DFT results

Compound	Space group	Case	Theory	Remark	Result	measured
Zr3Mg	Pm-3n	-	DFT-LDA	-	wavenumber of the lowest-lying optical phonon at the Brillouin zone centre (negative if imaginary) 90.87 cm⁻¹	-
CsRb3F2Br2	I4/mmm	-	SevenNet-0 (machine-learned potential)	-	wavenumber of the lowest-lying optical phonon at the Brillouin zone centre (negative if imaginary) -78.68 cm⁻¹	-
2H-barium manganite	P63/mmc	-	PET-OMat-S (machine-learned potential)	-	wavenumber of the lowest-lying optical phonon at the Brillouin zone centre (negative if imaginary) -37.79 cm⁻¹	-
ordered TaSi0.5Ge0.5	Pmmm	-	r²SCAN	-	wavenumber of the lowest-lying optical phonon at the Brillouin zone centre (negative if imaginary) -95.03 cm⁻¹	-
WMo2CrN4	P3m1	-	PET-OMat-S (machine-learned potential)	-	wavenumber of the lowest-lying optical phonon at the Brillouin zone centre (negative if imaginary) 84.96 cm⁻¹	-
TaSiAs	P4/nmm	-	MACE-MPA-0 (machine-learned potential)	-	wavenumber of the lowest-lying optical phonon at the Brillouin zone centre (negative if imaginary) 104.7 cm⁻¹	-
ordered Si0.25Ge0.75	Cmcm	-	GFN1-xTB (tight binding)	-	wavenumber of the lowest-lying optical phonon at the Brillouin zone centre (negative if imaginary) 47.15 cm⁻¹	-
ZrS2 (zirconium(IV) sulfide)	-	ultrathin sheet	GGA-PBE	-	wavenumber of the lowest-lying optical phonon at the Brillouin zone centre (negative if imaginary) 146.8 cm⁻¹	-
PbGeSi4N8	R3m	-	PET-OMAD-S (machine-learned potential)	-	wavenumber of the lowest-lying optical phonon at the Brillouin zone centre (negative if imaginary) 133.7 cm⁻¹	-
2H-germanium	-	uniaxial strain ∥ [11-20]: +2%	PET-OMAD-S (machine-learned potential)	-	wavenumber of the lowest-lying optical phonon at the Brillouin zone centre (negative if imaginary) 57.66 cm⁻¹	-
cubic cerium(IV) oxide	-	under biaxial strain of +2% in the (111) plane, other dimensions fixed	GGA-PBEsol	-	wavenumber of the lowest-lying optical phonon at the Brillouin zone centre (negative if imaginary) 243.6 cm⁻¹; ε_∞ (isotropic average) 7.988; directionally averaged long-wavelength refractive index 2.826	unstrained CeO2 (Fm-3m): electronic permittivity = 5.31 (single crystal, transmissivity and reflectivity), refractive index = 2.42 (at 589 nm)
ordered Sc0.5Al0.5N	P4/mmm	-	GGA-PBEsol	doubtful	wavenumber of the lowest-lying optical phonon at the Brillouin zone centre (negative if imaginary) 206.4 cm⁻¹	-
NiCl2 (nickel dichloride)	-	ultrathin sheet	DFT-LDA	-	wavenumber of the lowest-lying optical phonon at the Brillouin zone centre (negative if imaginary) 183.0 cm⁻¹	-
Cu2InAlO4	P-3m1	ε_biax = -1% in the (10-10) plane	GGA-PBEsol	-	wavenumber of the lowest-lying optical phonon at the Brillouin zone centre (negative if imaginary) 45.77 cm⁻¹	-
ordered Ta0.25Nb0.75S2	R3m	-	GFN1-xTB (tight binding)	-	wavenumber of the lowest-lying optical phonon at the Brillouin zone centre (negative if imaginary) 41.49 cm⁻¹	-
ordered W0.75Mo0.25O3	P4	-	PET-OMat-S (machine-learned potential)	-	wavenumber of the lowest-lying optical phonon at the Brillouin zone centre (negative if imaginary) -137.2 cm⁻¹	-
ZnTe (zinc telluride)	P6422	under biaxial strain of +2.25% in the (0001) plane, other dimensions fixed	GGA-PBEsol	-	wavenumber of the lowest-lying optical phonon at the Brillouin zone centre (negative if imaginary) 50.53 cm⁻¹	-
NaBiF2Br2	P4mm	ε_biax = -1% in the (001) plane	GGA-PBEsol	-	wavenumber of the lowest-lying optical phonon at the Brillouin zone centre (negative if imaginary) 48.90 cm⁻¹	-
α-gallium(III) nitride	-	-	vdW-DF-cx	-	wavenumber of the lowest-lying optical phonon at the Brillouin zone centre (negative if imaginary) 142.3 cm⁻¹	-
Cs5RbBr6	P2/m	-	GGA-PBE	-	wavenumber of the lowest-lying optical phonon at the Brillouin zone centre (negative if imaginary) 24.97 cm⁻¹	-
ZrSiO4 (zirconium orthosilicate)	Cmmm	-	BLYP	-	wavenumber of the lowest-lying optical phonon at the Brillouin zone centre (negative if imaginary) 147.1 cm⁻¹	-
As2S3 (diarsenic trisulfide)	C2/m	-	PBE+D3(BJ)	-	wavenumber of the lowest-lying optical phonon at the Brillouin zone centre (negative if imaginary) 61.94 cm⁻¹	-
TiTe2 (titanium ditelluride)	-	ultrathin sheet	r²SCAN	-	wavenumber of the lowest-lying optical phonon at the Brillouin zone centre (negative if imaginary) 97.89 cm⁻¹	-
Ga3As2Sb	I-4m2	-	PET-OMAD-S (machine-learned potential)	-	wavenumber of the lowest-lying optical phonon at the Brillouin zone centre (negative if imaginary) 60.75 cm⁻¹	-
BaSrZr2O6	Fm-3m	-	GGA-PBEsol	-	wavenumber of the lowest-lying optical phonon at the Brillouin zone centre (negative if imaginary) -145.2 cm⁻¹	-
InTe	P-6m2	+1.5% biaxial strain in the (0001) plane, other dimensions held	PBE+D3(BJ)	-	wavenumber of the lowest-lying optical phonon at the Brillouin zone centre (negative if imaginary) 18.32 cm⁻¹	-
Co4AlSi	P-6m2	-	SevenNet-0 (machine-learned potential)	-	wavenumber of the lowest-lying optical phonon at the Brillouin zone centre (negative if imaginary) -157.6 cm⁻¹	-
HfSSe	P3m1	+1.5% biaxial strain in the (0001) plane	DFT-LDA	-	wavenumber of the lowest-lying optical phonon at the Brillouin zone centre (negative if imaginary) 110.0 cm⁻¹	-
CoCuIn	P63/mmc	-	MACE-MPA-0 (machine-learned potential)	-	wavenumber of the lowest-lying optical phonon at the Brillouin zone centre (negative if imaginary) -31.75 cm⁻¹	-
cuprite (dicopper oxide)	-	-	revPBE	-	wavenumber of the lowest-lying optical phonon at the Brillouin zone centre (negative if imaginary) 74.75 cm⁻¹	-
hcp elemental silver	-	ε_biax = -2% in the (0001) plane	EAM (force field)	-	wavenumber of the lowest-lying optical phonon at the Brillouin zone centre (negative if imaginary) 65.76 cm⁻¹	-
ordered Cd0.5Hg0.5Se	P-4m2	-	r²SCAN	-	wavenumber of the lowest-lying optical phonon at the Brillouin zone centre (negative if imaginary) 23.87 cm⁻¹	-